When PdCu2Al in P4/mmm is calculated with EAM (force field) (remark: doubtful: it relaxed to a cell whose proportions differ from the given one's by over 8%), the mean atomic volume is 14.0 Å³ per atom. When TiNbSb in P4/nmm is calculated with r2SCAN, the mean atomic volume is 18.7 Å³ per atom. We ran HSE06+D3 on C2H6N10O2 in P-1 (at a pressure of 4.5 GPa) and found that its mean atomic volume is 7.7 Å³ per atom. When C2H6N10O2 (P-1) at ambient pressure is measured, the volume is 8.73 Å³/atom (153 K, diffraction). We ran r2SCAN on La2YBiO4Te2 in Amm2 and found that its mean atomic volume is 21.1 Å³ per atom. When Mg4Se3S in P-43m is calculated with PBEsol, the mean atomic volume is 25.2 Å³ per atom. We ran N12 on cubic perovskite AlBiO3 in Pm-3m and found that its mean atomic volume is 10.4 Å³ per atom. When RuZn7 in Fm-3m is calculated with PBEsol, the mean atomic volume is 13.6 Å³ per atom. We ran PET-OMAD-S (machine-learned potential) on Sr2Cu2O5 in Pbam (-2.4% uniaxial strain along [100]) and found that its mean atomic volume is 12.0 Å³ per atom.